Ni3C (space group P6322), biaxially strained by +0.75% in the (10-10) plane by r²SCAN -> density of electronic states g(E) within roughly 0.2 eV on either side of the Fermi level 0.618 states/eV per atom, total energy per atom referenced to zero strain 1.002 meV per atom, direction-averaged in-plane stress σip (positive for tension) 2.132 GPa
CrRhAs (space group P-62m), 120° spin structure by PBEsol -> density of electronic states g(E) within roughly 0.2 eV on either side of the Fermi level 0.721 states/eV per atom, maximum local spin moment 3.016 μB, relative energy (ferromagnetic start = 0) -52.49 meV per Cr atom [experiment: CrRhAs (P-62m): ordered moment 2.21 μB (for Cr, 3.5 K, neutron powder diffraction)]
Al3Te2Se2 (space group C2/m), biaxially strained by -0.75% in the (100) plane by PBEsol+D4 -> density of electronic states g(E) within roughly 0.2 eV on either side of the Fermi level 0.209 states/eV per atom, total energy per atom referenced to zero strain 0.917 meV per atom, direction-averaged in-plane stress σip (positive for tension) -0.895 GPa
CdSc2Zr (space group P4/mmm), biaxially strained by +2.25% in the (001) plane by rSCAN -> density of electronic states g(E) within roughly 0.2 eV on either side of the Fermi level 0.914 states/eV per atom, average band velocity magnitude at EF 2.535 10⁵ m/s
Ir2AgZn5 (space group I4/mmm), uniaxial ε_[100] = +1%, ε⊥ = 0 by MS0 -> density of electronic states g(E) within roughly 0.2 eV on either side of the Fermi level 0.390 states/eV per atom
HfRh5 (space group Cmmm), +1% biaxial (001) strain at constant perpendicular cell length by r²SCAN -> density of electronic states g(E) within roughly 0.2 eV on either side of the Fermi level 1.118 states/eV per atom, total energy per atom referenced to zero strain 5.014 meV per atom, direction-averaged in-plane stress σip (positive for tension) 5.259 GPa
L10 VRh, at a pressure of 12 GPa by rMS-RPBEl -> density of electronic states g(E) within roughly 0.2 eV on either side of the Fermi level 0.998 states/eV per atom, average band velocity magnitude at EF 4.677 10⁵ m/s
CaO2 (space group I41/amd) by r²SCAN (remark: doubtful) -> density of electronic states g(E) within roughly 0.2 eV on either side of the Fermi level 0.053 states/eV per atom